According to DFT-PBE, ScFe2Sn2 (space group Pbcm) has a formation enthalpy of -0.1 eV/atom. According to DFT-r2SCAN, Bi2Mn2Sr (space group P-3m1, #164) has a net magnetic moment μ of 0.0 μB per atom. At the r²SCAN+U level, TcNiBa2O6 (space group R-3m, #166) shows a computed band-gap energy of 0.2 eV. At the DFT-r2SCAN level, Rh5Mo3Ti8 (space group Pm-3m, #221) shows a net magnetic moment μ of 0.0 μB per atom. According to DFT-PBE, Al4O3(AsO4)2 (space group P-1) has a computed band-gap energy of 2.6 eV. According to r²SCAN+U, MnAl2SiO6 (space group C2) has a density ρ of 3.84 g cm⁻³ and a signed distance to the hull of all other phases (positive above) of 73 meV/atom. As measured, PdCl2 (Pnnm) has a volume of 23.33 Å³/atom (diffraction). According to r²SCAN+rVV10, PdCl2 (space group P42/m, #84) has an atomic volume of 24 Å^3/atom. According to DFT-PBE, Cr2FeKTe3 (space group P21/m, #11) has a computed band-gap energy of 0.2 eV. At the LAK level, K2P3 (space group Fddd, #70) shows a formation enthalpy of -0.6 eV/atom. According to DFT-PBE, AlCoVZr (space group F-43m, #216) has an atomic volume of 15 Å^3/atom. According to r²SCANh, Mg2Lu5Li5O12 (space group F222, #22) has a net magnetic moment μ of 0.0 μB per atom. At the DFT-r2SCAN level, Al3Ti2 (space group P4/m, #83) shows a net magnetic moment μ of 0.0 μB per atom. According to DFT-HSE06, SnCaP2 (space group I-42d, #122) has a computed lowest direct bandgap of 2.10 eV. At the DFT-PBE level, AlTa4Ge (space group P4/nbm, #125) shows a net magnetic moment μ of 0.0 μB per atom. When Sm2O3 (B-form, C2/m) is measured, the optical gap is 5.04 eV (film, 298 K, UV absorption edge). According to DFT-HSE06, B-type Sm2O3 (remark: 4f levels left out) has a computed band-gap energy of 5.3 eV. At the r²SCAN+U level, MnTcB2O6 (space group R-3, #148) shows a net magnetic moment μ of 0.2 μB per atom.